DFT results

Crystal & Symmetry & System & Functional & Remark & Result & experiment \\
\hline
PbSi₃C₃Sn & Pmm2, orthorhombic & - & PET-OMAD-S (machine-learned potential) & - & volume per atom 15.0 Å³/atom & - \\
Y₂ScGaN₄ & P2/m, monoclinic & - & DFT (PBEsol) & - & E_form -1.40 eV per atom & - \\
Fe5CoNi4 & C2/m & - & EAM (force field) & without LO-TO splitting & highest-frequency Γ mode without LO–TO splitting 297 1/cm & - \\
6H-SiC & P63mc & started as P63mc (form 1) & revPBE+D3(BJ) & doubtful: it includes the strain energy of another functional's geometry & ΔE relative to R3m -0.44 meV atom⁻¹ & - \\
Pt₂Ni₆GeSi₇ & Pm, monoclinic & -2% equibiaxial strain in (001) & DFT (PBE) & - & electronic density of states near the Fermi level (within about 0.4 eV) 0.329 states/eV per atom; E_strain 9.325 meV atom⁻¹; average in-plane stress (tensile positive) -5.641 GPa & - \\
HfPb₄Ge₅ & I4̄, tetragonal & - & DFT (PBEsol) & - & electronic density of states near the Fermi level (within about 0.2 eV) 0.155 states/eV per atom & - \\
Ag₂AuSn & P3m1, trigonal & - & r2SCAN+D3(BJ) & - & calculated energy band gap 0.00 eV & - \\
Nb₅N₆ & P6₃/mcm, hexagonal & +2% equibiaxial strain in (112̄0) & DFT (PBEsol) & - & volume per atom 11.2 Å³/atom & unstrained Nb5N6 (P63/mcm): volume 11.02 Å³/atom (diffraction) \\
ZrPtS4 & P2/m & +1% uniaxial strain along [010] & PBE+D3(BJ) & - & lattice parameter a 5.606 Å; lattice parameter b 3.645 Å; c-axis length 5.811 Å; crystallographic density D_x 5.806 g/cm^3; average nearest-neighbor distance 2.451 Å; shortest bond length from S to its first coordination sphere 2.425 Å & - \\
Ba2HfPbO6 & P4/mmm & - & DFT (PBE) & - & volume per atom 15.5 Å³/atom & - \\
SrCaVO₄ & I4mm, tetragonal & - & r2SCAN+rVV10 & - & total magnetic moment per atom 0.14 μB per atom & - \\
KGdIr2S6 & P4/mmm & - & PET-OMat-S (machine-learned potential) & - & lowest zone-center optical phonon frequency (negative if imaginary) -65.80 1/cm & - \\